First-principles data

crystal	space group	system	method	remark	result	experimental value
fcc Co	-	-	DFT (PBE)	-	elastic stiffness c12 174.0 GPa; elastic stiffness c44 145.1 GPa; maximum local spin moment 1.686 μB; Poisson's ratio νH in the Hill approximation 0.294; longitudinal wave velocity of the polycrystalline aggregate 6.266 km/s; transverse sound velocity vt of the polycrystalline aggregate 3.386 km/s	C12 160 GPa (298 K), C44 92 GPa (298 K), Poisson's ratio 0.337 (β (fcc), 298 K); Co (P63/mmc): longitudinal speed of sound 5.73 km/s (polycrystal), transverse speed of sound 3.1 km/s (293 K); Co (cubic close-packed (fcc), nanocrystalline, Fm-3m): ordered moment 1.8 μB (film, 21.6 nm, for Co, 300 K, SQUID magnetometry)
Ni	-	-	DFT (r2SCAN)	-	elastic stiffness c12 173.0 GPa; elastic stiffness c44 143.6 GPa; maximum local spin moment 0.721 μB; Poisson's ratio νH in the Hill approximation 0.291; longitudinal wave velocity of the polycrystalline aggregate 6.220 km/s; transverse sound velocity vt of the polycrystalline aggregate 3.377 km/s	C12 153 GPa (298 K), C44 118.5 GPa (single crystal, magnetically saturated), ordered moment 0.6 μB (for Ni, reduced to saturation at 0 K), Poisson's ratio 0.31 (fcc), longitudinal speed of sound 6040 m/s (298 K), transverse speed of sound 3 km/s (polycrystal, 295 K)
rock-salt SmO	-	-	DFT (PBEsol)	-	elastic stiffness c12 51.69 GPa; elastic stiffness c44 59.28 GPa; maximum local spin moment 5.479 μB	-
bcc Fe	Im-3m	-	rev-vdW-DF2	-	elastic stiffness c12 160.6 GPa; elastic stiffness c44 114.1 GPa; maximum local spin moment 2.122 μB; Poisson's ratio νH in the Hill approximation 0.303; longitudinal wave velocity of the polycrystalline aggregate 6.311 km/s; transverse sound velocity vt of the polycrystalline aggregate 3.356 km/s	C12 138.1 GPa (measured constants extrapolated to 0 K), C44 118 GPa (cubic, single crystal, 298 K, adiabatic), ordered moment 2.2 μB (for Fe, polarized neutron diffraction), Poisson's ratio 0.293 (293 K), longitudinal speed of sound 5900 m/s (298 K), transverse speed of sound 3200 m/s
CoCu	P-6m2	-	DFT (PBEsol)	-	elastic stiffness c12 173.0 GPa; elastic stiffness c13 103.2 GPa; elastic stiffness c33 330.3 GPa; elastic stiffness c44 54.51 GPa; maximum local spin moment 1.587 μB; Poisson's ratio νH in the Hill approximation 0.332	-
rock-salt CuCl	-	-	DFT (PBEsol)	doubtful	elastic stiffness c12 68.06 GPa; Poisson's ratio νH in the Hill approximation 0.435; longitudinal wave velocity of the polycrystalline aggregate 4.120 km/s	CuCl (zincblende, F-43m): Poisson's ratio 0.396 (Hill average from single-crystal stiffnesses, ultrasonic pulse), longitudinal speed of sound 3.512 km/s (Hill average from single-crystal stiffnesses, ultrasonic pulse)
stishovite (SiO2)	P42/mnm	-	DFT (PBE)	doubtful	elastic stiffness c12 166.6 GPa; Poisson's ratio νH in the Hill approximation 0.200; longitudinal wave velocity of the polycrystalline aggregate 11.43 km/s	C12 199 GPa (single crystal, Brillouin scattering), Poisson's ratio 0.217 (stishovite, 298 K, isotropic aggregate average from single-crystal elastic constants), longitudinal speed of sound 11.771 km/s (stishovite, single crystal, 298 K, Hill average from single-crystal constants, Brillouin scattering)
Ni2Si	Fm-3m	lattice fixed to that of Pd2Si	DFT (r2SCAN)	-	elastic stiffness c12 32.34 GPa; elastic stiffness c44 38.93 GPa; maximum local spin moment 0.214 μB	-
Mn3Pt	Pm-3m	-	DFT (PBEsol)	not the ground state	elastic stiffness c12 204.1 GPa; elastic stiffness c44 249.1 GPa; maximum local spin moment 0.567 μB; Poisson's ratio νH in the Hill approximation 0.229; longitudinal wave velocity of the polycrystalline aggregate 6.541 km/s; transverse sound velocity vt of the polycrystalline aggregate 3.878 km/s	ordered moment 3 μB (for Mn, give or take 0.3, at 77 K, by neutron diffraction, on a powder)
HfMn	P-6m2	-	DFT (PBE)	not the ground state	elastic stiffness c12 89.19 GPa; elastic stiffness c13 60.45 GPa; elastic stiffness c33 164.8 GPa; elastic stiffness c44 30.33 GPa; maximum local spin moment 3.195 μB; Poisson's ratio νH in the Hill approximation 0.358	-
B2 CoFe	Pm-3m	-	DFT (PBEsol)	-	elastic stiffness c12 177.3 GPa; maximum local spin moment 2.715 μB; Poisson's ratio νH in the Hill approximation 0.301; longitudinal wave velocity of the polycrystalline aggregate 6.312 km/s; transverse sound velocity vt of the polycrystalline aggregate 3.366 km/s; Debye temperature from elastic constants 503.9 K	ordered moment 2.9 μB (for Fe, ordered alloy, neutron diffraction and magnetometer)
TiFeSb	F-43m	-	DFT (PBE)	doubtful	elastic stiffness c12 69.58 GPa; elastic stiffness c44 54.79 GPa; maximum local spin moment 1.702 μB; Poisson's ratio νH in the Hill approximation 0.279; longitudinal wave velocity of the polycrystalline aggregate 5.167 km/s; transverse sound velocity vt of the polycrystalline aggregate 2.860 km/s	-
NiPd3	Pm-3m	-	DFT (LDA)	-	elastic stiffness c12 203.1 GPa; elastic stiffness c44 102.4 GPa; maximum local spin moment 0.756 μB; Poisson's ratio νH in the Hill approximation 0.360; longitudinal wave velocity of the polycrystalline aggregate 5.248 km/s; transverse sound velocity vt of the polycrystalline aggregate 2.458 km/s	-
Pd3Fe	Pm-3m	lattice fixed to that of Ni3Fe	DFT (PBEsol)	-	elastic stiffness c12 601.5 GPa; elastic stiffness c44 302.1 GPa; maximum local spin moment 2.755 μB; Poisson's ratio νH in the Hill approximation 0.367; longitudinal wave velocity of the polycrystalline aggregate 7.961 km/s; transverse sound velocity vt of the polycrystalline aggregate 3.650 km/s	unstrained Pd3Fe (Cu3Au (L1_2) type, ordered, Pm-3m): ordered moment 3 μB (for Fe, extrapolated to 0 K, neutron diffraction and magnetization)
infinite-layer CaFeO2	P4/mmm	-	DFT (PBEsol)	-	elastic stiffness c12 89.38 GPa; elastic stiffness c13 57.94 GPa; elastic stiffness c33 170.8 GPa; elastic stiffness c44 60.50 GPa; maximum local spin moment 2.553 μB; Poisson's ratio νH in the Hill approximation 0.230	-
CoAgAl2	P4/mmm	-	DFT (PBEsol)	-	elastic stiffness c12 84.53 GPa; elastic stiffness c13 116.0 GPa; elastic stiffness c33 151.2 GPa; elastic stiffness c44 76.38 GPa; maximum local spin moment 0.524 μB; directionally averaged bare plasma frequency 5.883 eV	-
CuSnO2	I4mm	-	PBE+D3(BJ)	-	elastic stiffness c12 108.5 GPa; elastic stiffness c13 55.87 GPa; elastic stiffness c33 111.8 GPa; elastic stiffness c44 11.61 GPa; Poisson's ratio νH in the Hill approximation 0.382; longitudinal wave velocity of the polycrystalline aggregate 4.553 km/s	-
cubic TiO2	Fm-3m	-	DFT (PBE)	doubtful	elastic stiffness c12 75.89 GPa; Poisson's ratio νH in the Hill approximation 0.350	TiO2 (phase not stated): Poisson's ratio 0.28 (polycrystal, 298 K)
AgCo3	Pm-3m	on the lattice of RhCo3	DFT (PBE)	-	elastic stiffness c12 179.1 GPa; elastic stiffness c44 129.4 GPa; maximum local spin moment 1.717 μB; Poisson's ratio νH in the Hill approximation 0.313; longitudinal wave velocity of the polycrystalline aggregate 5.843 km/s; transverse sound velocity vt of the polycrystalline aggregate 3.047 km/s	-
PdFe	P4/mmm	on the lattice of NiFe	DFT (PBEsol)	-	elastic stiffness c12 186.9 GPa; elastic stiffness c13 394.8 GPa; elastic stiffness c33 633.8 GPa; elastic stiffness c44 243.5 GPa; maximum local spin moment 2.546 μB; Poisson's ratio νH in the Hill approximation 0.335	unstrained Fe0.5Pd0.5 (alloy, disordered fcc, Fm-3m): ordered moment 3 μB (for Fe, approximate, neutron diffraction)
RuCo2Al	Fm-3m	-	DFT (PBEsol)	-	elastic stiffness c12 189.9 GPa; elastic stiffness c44 141.2 GPa; maximum local spin moment 1.463 μB; directionally averaged bare plasma frequency 4.810 eV; direction-averaged resistivity scaling figure of merit (ρ0λ) 8.801 10⁻¹⁶ Ω m²; Poisson's ratio νH in the Hill approximation 0.326	-
Co2FeGa	Fm-3m	-	DFT (r2SCAN)	-	elastic stiffness c12 159.8 GPa; elastic stiffness c44 154.1 GPa; maximum local spin moment 2.949 μB; Poisson's ratio νH in the Hill approximation 0.274; longitudinal wave velocity of the polycrystalline aggregate 6.225 km/s; transverse sound velocity vt of the polycrystalline aggregate 3.472 km/s	-
rock-salt CrN	Fm-3m	-	DFT (PBE)	not the ground state	elastic stiffness c12 119.4 GPa; elastic stiffness c44 89.52 GPa; maximum local spin moment 2.411 μB; Poisson's ratio νH in the Hill approximation 0.284; longitudinal wave velocity of the polycrystalline aggregate 7.490 km/s; transverse sound velocity vt of the polycrystalline aggregate 4.114 km/s	ordered moment 2.4 μB (for Cr, in the orthorhombic phase below the Néel point, by neutron diffraction); CrN (Fm-3m): Poisson's ratio 0.22 (film)
RuCo3	Pm-3m	-	DFT (PBE)	-	elastic stiffness c12 162.3 GPa; elastic stiffness c44 167.2 GPa; maximum local spin moment 1.030 μB; Poisson's ratio νH in the Hill approximation 0.261; longitudinal wave velocity of the polycrystalline aggregate 6.056 km/s; transverse sound velocity vt of the polycrystalline aggregate 3.443 km/s	-